Within HSE, Li₃AuO (lithium gold oxide) in Pm3̄m, cubic is found to have a calculated smallest valence-to-conduction band gap at the same k-point of 1.013 eV.
Ga2AlSb3 in Imm2 was studied in HSE06@PBE, where its calculated smallest valence-to-conduction band gap at the same k-point equals 0.790 eV.
Within r²SCAN, CsNaPb₂Br₆ (cesium sodium lead bromide) in P4/mmm, tetragonal is found to have a calculated smallest valence-to-conduction band gap at the same k-point of 1.954 eV.
ordered Ga₀.₅In₀.₅N in R3̄m, rhombohedral was studied in LDA, where its calculated smallest valence-to-conduction band gap at the same k-point equals 0.457 eV. Experimentally, Ga0.5In0.5N (alloy, wurtzite, P63mc) has a band gap of 1.75 eV (film, 295 K, optical absorption).
A sheet of As2Te3 was studied in PBE0@PBE, where its calculated smallest valence-to-conduction band gap at the same k-point equals 1.770 eV.
Within revTPSS, Ca5Ga2As6 in Pbam (at 2 GPa) is found to have a calculated smallest valence-to-conduction band gap at the same k-point of 0.162 eV.
Within GW (G0W0 from PBEsol), YIn₂AlN₄ (yttrium indium aluminum nitride) in Pm, monoclinic is found to have a calculated smallest valence-to-conduction band gap at the same k-point of 1.671 eV.
Sn₂PtS₃Se₃ in Cm, monoclinic was studied in r²SCAN, where its calculated smallest valence-to-conduction band gap at the same k-point equals 1.455 eV.
K₄NaAgCl₆ (potassium sodium silver chloride) in Cmmm, orthorhombic was studied in HSE06@PBE, where its calculated smallest valence-to-conduction band gap at the same k-point equals 5.161 eV.
InGa4YN6 in P3m1 was studied in PBEsol0, where its calculated smallest valence-to-conduction band gap at the same k-point equals 2.534 eV.
ordered ZnS₀.₅Se₀.₅ in R3m, rhombohedral was studied in GGA-PBE, where its calculated smallest valence-to-conduction band gap at the same k-point equals 1.540 eV.
InGa₅Sc₂N₈ (indium gallium scandium nitride) in P4̄2m, tetragonal (+2% uniaxial strain parallel to [001]) was studied in PBE0+D3(BJ), where its calculated smallest valence-to-conduction band gap at the same k-point equals 3.883 eV.
MgCl₂ (magnesium chloride) in Pnnm, orthorhombic was studied in HSEsol, where its calculated smallest valence-to-conduction band gap at the same k-point equals 6.303 eV. Experimentally, MgCl2 (R-3m) has a band gap of 9.2 eV.
Within GGA-PBEsol, Li8PbO6 in R-3 (+2.25% shear strain between [1-100] and [0001]) is found to have a calculated smallest valence-to-conduction band gap at the same k-point of 2.639 eV.
3C-SiC in F4̄3m, cubic was studied in GFN1-xTB (tight binding), where its calculated smallest valence-to-conduction band gap at the same k-point equals 3.933 eV. Experiment gives SiC (F-43m) a smallest direct gap of 6.0 eV (3C, 298 K).
A sheet of CaHCl was studied in r2SCAN+D3(BJ)-ATM+SOC, where its calculated smallest valence-to-conduction band gap at the same k-point equals 4.385 eV.
Within GGA-PBEsol, Na₃VO₄ (sodium vanadium oxide) in I4̄2m, tetragonal (+2.4% biaxial (001) strain at constant perpendicular cell length) is found to have a calculated smallest valence-to-conduction band gap at the same k-point of 3.952 eV.
MgZnO2 in Cm (+4.5% uniaxial strain along [010], other dimensions held) was studied in BLYP, where its calculated smallest valence-to-conduction band gap at the same k-point equals 1.878 eV. As measured, MgZnO2 (alloy, P63mc) has a band gap of 4.5 eV (film).
MgSn₃O₄ (magnesium tin oxide) in P4mm, tetragonal (1 GPa) was studied in rev-vdW-DF2, where its calculated smallest valence-to-conduction band gap at the same k-point equals 1.870 eV.
Within PBE+D3, a sheet of SrPbPI is found to have a calculated smallest valence-to-conduction band gap at the same k-point of 1.128 eV.
CaMg2N2 in P-3m1 was studied in GW (G0W0 from PBE), where its calculated smallest valence-to-conduction band gap at the same k-point equals 2.966 eV. In experiments on CaMg2N2 (P-3m1), the band gap is 3.2 eV (trigonal P-3m1, powder, 300 K, diffuse reflectance).
Y₃In₂N₅ (yttrium indium nitride) in R3̄m, rhombohedral was studied in r²SCAN, where its calculated smallest valence-to-conduction band gap at the same k-point equals 2.075 eV.
BeZnSeTe in P3m1, trigonal (-0.75% (0001) biaxial strain) was studied in PBE0@PBE, where its calculated smallest valence-to-conduction band gap at the same k-point equals 2.819 eV.
Within HSE06@PBE, ordered Si₀.₅Ge₀.₅ in P3m1, trigonal (sheared by +1.5% between the [11̄00] and [0001] axes) is found to have a calculated smallest valence-to-conduction band gap at the same k-point of 1.121 eV.